Computed values

MoCuO4-III (space group P-1, #2) was studied in LDA (remark: not the ground state; doubtful), where its calculated max. energy gap near EF equals 0.632 eV. SnBePAs (space group I212121, #24) was studied in HSE06, where its calculated max. energy gap near EF equals 1.402 eV and its calculated energy of the lowest unoccupied state relative to the highest occupied state equals 1.402 eV. Rhenium on the yttrium site in wakefieldite (VYO4) (1 in 8) was studied in r2SCANh (remark: doubtful), where its calculated max. energy gap near EF equals 1.779 eV. In experiments on undoped VYO4 (I41/amd), the optical gap is 4.0 eV (absorption edge, approximate). rock-salt SnTe was studied in HISS, where its calculated max. energy gap near EF equals 0.303 eV and its calculated energy of the lowest unoccupied state relative to the highest occupied state equals 0.303 eV. As measured, it has a band gap of 0.2 eV. Within HSE06, neutral magnesium on the cadmium site (site 3 of 4) in Cd2MgSeTe2 (space group Cm, #8) (36-atom cell) is found to have a calculated max. energy gap near EF of 1.920 eV and a calculated energy of the lowest unoccupied state relative to the highest occupied state of 1.920 eV. Mercury on the indium site (site 1 of 2) in AlGaInSb3 (space group P3m1, #156) (1 in 6) was studied in HSE06, where its calculated max. energy gap near EF equals 0.275 eV and its calculated energy of the lowest unoccupied state relative to the highest occupied state equals 0.000 eV. Within DD-RSH-CAM, Cr substituting for Cd in CdAs2 (space group I4122) (1 in 16) is found to have a calculated max. energy gap near EF of 0.761 eV, a calculated energy of the lowest unoccupied state relative to the highest occupied state of 0.761 eV, a net spin magnetization integrated over the cell of 4 Bohr magnetons and a largest local magnetic moment (spin contribution) of 3.816 Bohr magnetons. When undoped CdAs2 (I4122) is measured, the band gap is 1.0 eV (approximate value, crystalline). Aluminum on the lead site (next to 2 S and 4 Te) in Pb6SSeTe4 (space group P1, #1) (1 in 18) was studied in PBEsol, where its calculated max. energy gap near EF equals 0.609 eV and its calculated energy of the lowest unoccupied state relative to the highest occupied state equals 0.000 eV. Oxygen on the nitrogen site (site 7 of 7) in AlGa3B3N7 (space group R3m, #160) (14.3% O) was studied in B1WC (remark: doubtful), where its calculated max. energy gap near EF equals 0.706 eV. Within HSE06, Zr substituting for Ta (3-fold site) in Ba5Ta4O15 (space group P-3m1) (1 in 4) is found to have a calculated max. energy gap near EF of 3.701 eV, a calculated energy of the lowest unoccupied state relative to the highest occupied state of 0.000 eV, a net spin magnetization integrated over the cell of 1 Bohr magnetons and a largest local magnetic moment (spin contribution) of 0.311 Bohr magnetons. When undoped Ba5Ta4O15 (layered perovskite type, P-3m1) is measured, the band gap is 3.9 eV (powder). Iridium on the bismuth site in BiAlBa2O6 (space group Fm-3m, #225) (1 in 4) was studied in HSE06 (remark: doubtful: the moment doesn't fit the electron count, so bands are partly filled on this k-mesh), where its calculated max. energy gap near EF equals 1.471 eV, its calculated energy of the lowest unoccupied state relative to the highest occupied state equals 0.000 eV, its net spin magnetization integrated over the cell equals 2.25 Bohr magnetons and its largest local magnetic moment (spin contribution) equals 1.273 Bohr magnetons. Within WC, VTa2O6 (space group P-31m, #162) is found to have a calculated max. energy gap near EF of 0.201 eV and a calculated energy of the lowest unoccupied state relative to the highest occupied state of 0.201 eV.